| Crystal | Space group | System | Theory | Remark | Result | experimental value |
|---|---|---|---|---|---|---|
| Al5N2P3 | R3m | uniaxially strained by -1.6% along [11-20] | r2SCAN | - | energy relative to the unstrained structure 2.017 meV/atom; axial stress under uniaxial loading (tensile positive) -2.542 GPa | - |
| Mo2O3 (molybdenum oxide) | R-3c | [11-20] axis strained by +1.5%, remaining dimensions unchanged | HSE12s | - | calculated VBM–CBM gap 0.00 eV | - |
| intermetallic HfTaPt10 | C2/m | biaxially strained by -1% in the (001) plane | HSE06 | - | calculated VBM–CBM gap 0.00 eV | - |
| 3R-MoS2 | - | uniaxially strained by +2% along [1-100] | LDA+SOC | - | energy relative to the unstrained structure 4.533 meV/atom; axial stress under uniaxial loading (tensile positive) 4.254 GPa | - |
| ordered MnAs2.5P1.5 | P1 | - | r2SCAN | doubtful: the gap is so narrow that the bands may be inverted | hole effective mass m_h* harmonically averaged over directions 1.271 m_e | - |
| La3PdAl3Si2 (lanthanum palladium aluminum silicide) | P-62m | - | HSE03 | - | calculated VBM–CBM gap 0.00 eV | - |
| intermetallic ZnYSn2 | I4/mmm | - | PBEsol | without LO-TO splitting | highest phonon wavenumber at q = 0 (without LO–TO splitting) 181 cm-1 | - |
| Au3Se2TaTe2 | Cmm2 | - | r2SCAN | - | bulk elastic modulus 32 GPa | - |
| InGaAl2N4 (indium gallium aluminum nitride) | I-42m | under biaxial strain of +2.4% in the (001) plane, other dimensions fixed | HSE03 | - | calculated minimum direct band gap 2.631 eV | - |
| GeHf2O8Ti | Cmmm | keeping the Hf2SnGeO8 lattice | r2SCAN | - | calculated minimum direct band gap 2.019 eV | - |
| LiLu2NbO6 (lithium lutetium niobium oxide) | R3 | - | r²SCAN+D3(BJ)-ATM | doubtful | hole effective mass m_h* harmonically averaged over directions 2.222 m_e | - |
| InB3N4 | Cm | -1% biaxial strain in the (001) plane | r2SCAN | - | energy relative to the unstrained structure 3.188 meV/atom; mean in-plane stress (negative in compression) -5.589 GPa | - |
| B4N5Sc | I-4m2 | - | HSE06 | without LO-TO splitting | highest phonon wavenumber at q = 0 (without LO–TO splitting) 1181 cm-1 | - |
| intermetallic LiHf2Ti | P4/mmm | - | TASK | - | N(E) within ~0.2 eV of E_F 0.738 states/eV per atom; mean magnitude of the group velocity on the Fermi surface 2.816 10⁵ m/s | - |
| AuCd5 | P-62m | - | HSE06 | - | N(E) within ~0.2 eV of E_F 0.190 states/eV per atom | - |
| intermetallic RuSn | P63/mmc | - | PBEsol+DMFT | - | max. long-lived d moment (PM state) 0.162 μB; maximum instantaneous local moment of a d shell 1.497 μB; mass enhancement factor 1.200 | - |
| perovskite F3KZn | - | - | PBEsol | - | unit-cell parameter a 4.049 Å; density ρ 4.040 g cm⁻³; average nearest-neighbor distance ⟨d_NN⟩ 2.192 Å; mean separation ⟨d⟩ between zinc and its 6 closest neighbors 2.024 Å | a = 4.056 Å, density = 4.02 g/cm³ (perovskite) |
| Ba2AgAu4Sb3 (barium silver gold antimonide) | P-4m2 | - | r²SCAN+SOC | - | N(E) within ~0.2 eV of E_F 0.272 states/eV per atom | - |
| BaMoO4 (barium molybdenum oxide) | I41/amd | - | HSE06 | - | calculated minimum direct band gap 5.473 eV | BaMoO4 (I41/a): optical gap = 4.43 eV (at an unstated temperature, by optical absorption, on a single crystal) |
| ZrAsP | P4/nmm | - | HSE03 | - | calculated VBM–CBM gap 0.00 eV | - |
| AlB7N8 | P3m1 | - | HSE06 | - | calculated VBM–CBM gap 4.54 eV | - |
| intermetallic HfTi2Ga | P4/mmm | - | r2SCAN | doubtful | mean magnitude of the group velocity on the Fermi surface 2.275 10⁵ m/s | - |
| intermetallic Nb2TaMo | C2/m | - | HSE06 | - | lowest zone-centre optic mode frequency (negative when imaginary) 124.2 cm-1 | - |
| Zn2Si (zinc silicide) | Fm-3m | biaxially strained by +2% in the (001) plane | PET-MAD-S 1.6 (machine-learned potential) | - | V/N 17.2 Å^3/atom | - |